Calculated properties

MgAl in R-3m, -3% uniaxial strain along [1-100], other dimensions held
functional: PET-OMat-S (machine-learned potential)
remark: without LO-TO splitting
highest zone-center phonon: 291 cm⁻¹

WAl2NbCo8 in P3m1
functional: PET-OMat-S (machine-learned potential)
remark: without LO-TO splitting
highest zone-center phonon: 397 cm⁻¹

HfZrNbN3 in P3m1
functional: PET-MAD-S 1.6 (machine-learned potential)
remark: without LO-TO splitting
highest zone-center phonon: 523 cm⁻¹

CdHgSSe in P3m1
functional: MACE-MPA-0 (machine-learned potential)
remark: without LO-TO splitting
highest zone-center phonon: 236 cm⁻¹

Hg2SeTe in R3m
functional: PBE
remark: without LO-TO splitting
highest zone-center phonon: 148 cm⁻¹

Zr3Sn in Fm-3m
functional: PET-OMat-S (machine-learned potential)
remark: without LO-TO splitting
highest zone-center phonon: 176 cm⁻¹

CaSrZr2O6 in P4/mmm
functional: MACE-MPA-0+D3(BJ) (machine-learned potential)
remark: without LO-TO splitting
highest zone-center phonon: 819 cm⁻¹

Cd4S2SeTe in P3m1
functional: MACE-MPA-0 (machine-learned potential)
remark: without LO-TO splitting
highest zone-center phonon: 257 cm⁻¹

Sr2HfTiO6 in Pmm2
functional: SevenNet-l3i5+D3(BJ) (machine-learned potential)
remark: without LO-TO splitting
highest zone-center phonon: 767 cm⁻¹

Na6S5O in P31m, -1% equibiaxial strain in (0001)
functional: PBEsol
remark: without LO-TO splitting
highest zone-center phonon: 679 cm⁻¹

elemental sulfur (S) in P3_121
functional: r2SCAN
remark: without LO-TO splitting
highest zone-center phonon: 489 cm⁻¹
lab value: S (orthorhombic S8, Fddd): highest zone-centre phonon = 470 cm⁻¹ (powder, Raman)

silicon(IV) sulfide (SiS2) in P2_1/c
functional: revPBE+D3(BJ)
remark: without LO-TO splitting
highest zone-center phonon: 597 cm⁻¹
lab value: SiS2 (bulk chain structure of edge-sharing tetrahedra, Ibam): highest zone-centre phonon = 630 cm⁻¹ (Raman)

Co3Fe in C2/m
functional: SevenNet-0 (machine-learned potential)
remark: without LO-TO splitting
highest zone-center phonon: 251 cm⁻¹

SiGe in Pmna, -3% biaxial strain parallel to (001), zero out-of-plane strain
functional: PBEsol
remark: without LO-TO splitting
highest zone-center phonon: 525 cm⁻¹
lab value: Si0.5Ge0.5 (diamond-type random alloy, Fd-3m): highest zone-centre phonon = 490 cm⁻¹ (film, 300 K, Raman scattering)

LuGaYN3 in Imm2
functional: PBE
remark: without LO-TO splitting
highest zone-center phonon: 556 cm⁻¹

Sc2RuFeO6 in R3
functional: PET-OMat-S (machine-learned potential)
remark: without LO-TO splitting
highest zone-center phonon: 568 cm⁻¹